With DFT-PBEsol, we obtain for GeSn₃O₈ (C2/m, no. 12) a Debye temperature from elastic constants of 555.4 K.
Calculations on intermetallic MgScPt (I4mm, no. 107) with DFT-HSE06 yield a Debye temperature from elastic constants of 293.3 K.
With vdW-DF2, we obtain for Cs₂TiCl₄Br₂ (C2/m, no. 12) a Debye temperature from elastic constants of 149.7 K.
With DFT-PBEsol, we obtain for thallium tin zinc telluride (Tl₂SnZn₂Te₄) (C2/m, no. 12) a Debye temperature from elastic constants of 144.7 K.
Calculations on hafnium zirconium nitride (HfZrN₂) (Pmma, no. 51) with DFT-PBEsol yield a Debye temperature from elastic constants of 573.5 K.
Calculations on lutetium indium sulfide (LuInS₂) (P6₃/mmc, no. 194) with DFT-PBEsol yield a Debye temperature from elastic constants of 250.4 K.
With DFT-PBEsol, we obtain for Li₆S₂Se (I4/mmm, no. 139) a Debye temperature from elastic constants of 497.3 K.
With DFT-PBEsol, we obtain for ZrTaVSi6 (P2) a Debye temperature from elastic constants of 621.5 K.
Calculations on intermetallic TiTaNb (P3m1, no. 156) with DFT-PBEsol yield a Debye temperature from elastic constants of 283.8 K. As measured, TiTaNb (alloy, Im-3m) has a Debye temperature of 222 K (calorimetric, T³ term of normal-state heat capacity).
With DFT-PBEsol, we obtain for yttrium niobium oxide (YNbO₄) (I4₁/amd, no. 141) a Debye temperature from elastic constants of 412.7 K.
With DFT-PBEsol, we obtain for intermetallic ZrAuAl (P6̄m2, no. 187) a Debye temperature from elastic constants of 339.1 K.
With DFT-PBEsol, we obtain for intermetallic TaCuPtPd (I4̄m2, no. 119) a Debye temperature from elastic constants of 282.9 K.
Calculations on cadmium zinc telluride (Cd₆ZnTe₇) (R3m, no. 160) with DFT-PBEsol yield a Debye temperature from elastic constants of 166.4 K.
Calculations on LiAsN₂ (I4̄2d, no. 122) with DFT-PBEsol yield a Debye temperature from elastic constants of 586.8 K.
Calculations on YIr (P63/mmc) with DFT-HSE06 (remark: doubtful: it relaxed to a cell whose proportions differ from the given one's by over 8%) yield a Debye temperature from elastic constants of 224.1 K.
Calculations on SrCa2O3 (P-3m1) with DFT-PBEsol yield a Debye temperature from elastic constants of 561.6 K.